Formula  Space group  Case  Theory  Remark  Top optical phonon [cm-1]  observed
YMnSi  P4/nmm  -  DFT (PBEsol)  without LO-TO splitting  365  -
Sr3ZrSn2O9  P-3m1  -  DFT (PBE)  without LO-TO splitting  801  -
InGaN$_2$  P3m1  +1% (10$\bar{1}$0) biaxial strain  GFN1-xTB (tight binding)  without LO-TO splitting  455  -
LiTi$_2$N$_3$  Cmcm  -  DFT (PBEsol)  without LO-TO splitting  790  -
SnSiSSe$_3$  -  two-dimensional crystal  PET-OMat-S+D3(BJ) (machine-learned potential)  without LO-TO splitting  418  -
ZnTe  P6$_4$22  -  DFT-LDA  without LO-TO splitting  211  ZnTe (zinc blende, F-43m): highest zone-centre phonon 177 cm⁻¹ (single crystal, 300 K, off-resonance Raman)
Co$_3$NiGeSi$_3$  R3  -  PET-OMat-S (machine-learned potential)  without LO-TO splitting  405  -
Pt$_2$AgZn  Pmmm  -2% (100) biaxial strain  PET-MAD-S 1.6 (machine-learned potential)  without LO-TO splitting  195  -
MgAlLuO$_4$  I4mm  -  DFT (PBEsol)  without LO-TO splitting  913  -
Ge$_2$Si$_5$C$_5$  Cm  -  SevenNet-0 (machine-learned potential)  without LO-TO splitting  1237  -
Cd$_6$Sn$_2$Se$_7$Te  Pm  -  PET-OMAD-S (machine-learned potential)  without LO-TO splitting  154  -
Ti$_2$GeSi  C222  -  PET-MAD-S 1.6 (machine-learned potential)  without LO-TO splitting  368  -
Al$_2$NP  P$\bar{4}$m2  -  DFT (PBEsol)  without LO-TO splitting  529  -
SiSe$_2$  P3$_1$21  -1% (0001) biaxial strain  DFT (PBEsol)  without LO-TO splitting  432  unstrained SiSe2 (bulk chain structure of edge-sharing tetrahedra, Ibam): highest zone-centre phonon 515 cm⁻¹ (Raman)
CoNiGeSi  P4mm  -  SevenNet-0 (machine-learned potential)  without LO-TO splitting  390  -
ZrSiTe  P4/nmm  (100) biaxial strain, ε$_∥$ = +1%, ε$_⊥$ = 0  DFT-LDA  without LO-TO splitting  335  -